Computed values

[DFT-HSE06] orthorhombic HfV5 [Cmmm]: E_form = 0.1 eV/atom
[PET-OMat-S (machine-learned potential)] hexagonal ScCu2Al3 [P6/mmm]: E_form = -0.3 eV/atom
[BEEF-vdW] monoclinic ordered Ti2Te2.5S0.5 [C2/m] (remark: doubtful: it includes the strain energy of another functional's geometry): E_form = -0.8 eV/atom
[r²SCAN+D3(BJ)] trigonal IrSF [P3m1]: E_form = -1.0 eV/atom
[DFT (LDA)] TaNb2Se6H3 [Cm], Cm order with 33% unlike pairs (remark: doubtful: it includes the strain energy of another functional's geometry): E_form = -0.9 eV/atom
[DFT (LDA)] orthorhombic SrAg2Sn2 [Pmmn]: E_form = -0.4 eV/atom
[MS-B86bl] CrFe2Si3 [Cmmm]: E_form = -0.2 eV/atom
[DFT-r2SCAN] rhombohedral KNaBeGeI6 [R3]: E_form = -1.0 eV/atom
[DFT-PBEsol] URhSb [F-43m]: E_form = -0.4 eV/atom
[DFT-r2SCAN] rhombohedral Mg4Pt2PdCu [R-3m]: E_form = -0.7 eV/atom
[r²SCAN+D3(BJ)] Cu4TeSe5 [I4/m] (remark: doubtful: it includes the strain energy of another functional's geometry): E_form = 0.0 eV/atom
[DFT (LDA)] hexagonal MgB2: E_form = -0.2 eV/atom [expt.: formation enthalpy -0.1923 eV/atom (calorimetry)]
[PET-OMAD-S (machine-learned potential)] tetragonal Sr2Pd2Ag [P4/mbm]: E_form = -0.4 eV/atom
[DFT-r2SCAN] tetragonal NbMoGa6 [P4/mmm]: E_form = -0.2 eV/atom
[DFT-r2SCAN] tetragonal SmLa2O4Cl [P4/mmm]: E_form = -3.4 eV/atom
[DFT-HSE06] cubic PtAg3 [Pm-3m]: E_form = 0.0 eV/atom
[RPA@r²SCAN] tetragonal PtB [I4_1/amd]: E_form = 0.2 eV/atom
[DFT-PBEsol] tetragonal Bi2FeAlO6 [P4/mmm] (remark: doubtful): E_form = -1.6 eV/atom
[DFT-r2SCAN] tetragonal ordered PbSe0.75Te0.25 [P4mm] (remark: doubtful: it includes the strain energy of another functional's geometry): E_form = -0.6 eV/atom
[DFT-PBEsol] monoclinic FeSO4 [C2/c]: E_form = -1.2 eV/atom [expt.: FeSO4 (phase not stated): formation enthalpy -928.4 kJ/mol (298 K)]
[SCAN+rVV10] tetragonal ordered SnS0.375Se0.5Te0.125 [P4/mmm]: E_form = -0.3 eV/atom
[SCAN] ZrCoGe2 [P4/nmm]: E_form = -0.6 eV/atom
[r²SCAN+rVV10] orthorhombic Al2B2N3As [Imm2]: E_form = -0.6 eV/atom
[PET-MAD-S 1.6 (machine-learned potential)] ZnPb2Sn3Te5Se [Cm]: E_form = -0.4 eV/atom